| formula | symmetry | system | theory | remark | result | experimental value |
|---|---|---|---|---|---|---|
| In2Te5 | I4/m | - | DFT (PBE) | doubtful: it includes the strain energy of another functional's geometry | formation energy from the elements -0.2 eV atom⁻¹ | In2Te5 (phase not stated): formation enthalpy = -175.3 kJ/mol (298.15 K) |
| LiH | R-3m | Zn substituting for Li, under -2.4% of biaxial strain in the (111) plane, 1 in 16 | DFT (PBEsol) | - | a 2.747 Å; unit-cell parameter c 6.978 Å; mean distance between the dopant and its 6 nearest neighbours 1.874 Å; per-atom volume change ΔV/V_0 0.090 % | - |
| ZrTi2N2O | I4mm | (110) surface, 4.4 Å film | revPBE | - | density of states within about 0.2 eV of the Fermi energy 0.544 states/eV per atom | - |
| GeBi2Se2Te2 | R3m, no. 160 | - | rev-vdW-DF2 | - | mean atomic volume 30 Å3/atom | - |
| D022 VNi3 (100) | - | 5.3 Å film | DFT (PBE) | - | density of states within about 0.2 eV of the Fermi energy 1.475 states/eV per atom | - |
| CuC2N2S2 | P-1, no. 2 | 2D sheet, 1 layer | PBE+D3(BJ) | not the ground state | cleaving energy 0.2 J m⁻² | - |
| cristobalite-like germanium diselenide | I-42d, no. 122 | - | DFT (PBEsol) | - | a 5.761 Å; unit-cell parameter c 9.642 Å; density 4.785 g/cm3; mean nearest-neighbor separation 2.378 Å; shortest nearest-neighbor distance 2.378 Å | a = 5.731, c = 9.691 Å (powder X-ray diffraction); GeSe2 (amorphous): density = 4.22 g/cm³ |
| Hf4TaC5 | I4/m | Cl substituting for C (next to 4 Hf and 2 Ta), 5% Cl | r2SCAN meta-GGA | - | density of states within about 0.4 eV of the Fermi energy 0.170 states/eV per atom | - |
| ordered Sn0.25Ge0.75 (11-20) | P3m1, no. 156 | 6.3 Å film, hydrogen-capped | DFT (PBE) | - | electron affinity 3.3 eV | - |
| CsMn2P2 | I4/mmm, no. 139 | neutral Mn vacancy (V_Mn), 25-atom cell | vdW-DF | - | density of states within about 0.4 eV of the Fermi energy 0.614 states/eV per atom; DOS spin polarization near E_F -46.50 %; total magnetic moment per cell 15.77 μB; highest spin magnetic moment among all atomic sites 1.918 μB | - |
| Ga2SeS | R3m | sheet, 1 layer | PBE+D3(BJ) | - | cleaving energy 0.3 J m⁻² | - |
| lanthanum yttrium oxide | P-3m1, no. 164 | N substituting for O (N_O) (next to 4 Y), 16.7% N | r2SCAN meta-GGA | - | total magnetic moment per cell 1 μB; highest spin magnetic moment among all atomic sites 0.510 μB | - |